r²SCAN+D3(BJ) gives TaRe2S4Se2 [P3m1, No. 156] an E_f of -0.55 eV atom⁻¹.

PET-OMAD-S (machine-learned potential) predicts that rock-salt scandium nitride (under biaxial strain of +1.5% in the (110) plane) has a mean atomic volume of 11.4 A^3/atom. In the lab, unstrained ScN (Fm-3m) shows a volume of 11.39 Å³/atom (diffraction).